Within PET-OMAD-S (machine-learned potential), SrCuSn [P63/mmc, no. 194] is found to have an elastic constant C44 of 22.55 GPa, a Poisson's ratio (Hill average) of 0.346, a longitudinal speed of sound in a polycrystal of 3.282 km/s, a transverse speed of sound in a polycrystal of 1.591 km/s and an elastic Debye temperature of 179.0 K.
Within PBEsol, Ga3P2As [I-4m2, no. 119] (-3% equibiaxial strain in (001), other strain components zero) is found to have an energy relative to the unstrained cell of 24.61 meV/atom and a mean in-plane stress, positive in tension of -6.327 GPa.
B2 CoGa [Pm-3m, no. 221] (at 9 GPa) was studied in LDA, where its volume equals 10.8 Å³ per atom. Experimentally, CoGa (Pm-3m) at ambient pressure has a volume of 11.92 Å³/atom (diffraction).
Within LDA, Ca3Ga2O6 [I4/mmm, no. 139] (at 3 GPa) is found to have a volume of 11.7 Å³ per atom.
SrMg3SnN4 [Cm] (+2.25% biaxial strain in the (001) plane, other dimensions held) was studied in HSE06, where its calculated band gap equals 1.99 eV.
Within MACE-MPA-0 (machine-learned potential), Mo3PtSe8 [R-3, no. 148] is found to have a lowest optical phonon at the zone centre (negative if imaginary) of 43.31 cm⁻¹.
Within LAK, FePdPt2 [P4/mmm, no. 123] ([110] axis strained uniaxially by -1.5%) is found to have a density of states within about 0.2 eV of the Fermi level of 0.564 states/eV per atom and a largest spin moment on one atom of 3.567 μB.
ZrPdAl [P63/mmc, no. 194] was studied in r²SCAN, where its density equals 7.044 g/cm³, its mean distance to the nearest neighbour equals 2.732 Å, its lattice constant a equals 4.644 Å, its lattice constant c equals 5.670 Å and its mean distance from the Pd site to its 11 nearest neighbours equals 2.901 Å.
Within optB88-vdW, tantalum tetratelluride (TaTe4) [P4/mcc, no. 124] (+1.6% axial strain along [001] at fixed cross-section) (remark: without LO-TO splitting) is found to have a top optical phonon of 169 cm⁻¹.
Within PET-OMat-S (machine-learned potential), V2Co3Ni [Cmmm, no. 65] is found to have an energy of formation of -0.16 eV per atom.
Na3ScO3 [Pm-3m, no. 221] was studied in HSE06, where its calculated smallest direct gap equals 3.703 eV.
Within MACE-MPA-0 (machine-learned potential), Ag2AuIn [P4/mmm, no. 123] is found to have an elastic constant C44 of 20.98 GPa and a Poisson's ratio (Hill average) of 0.396.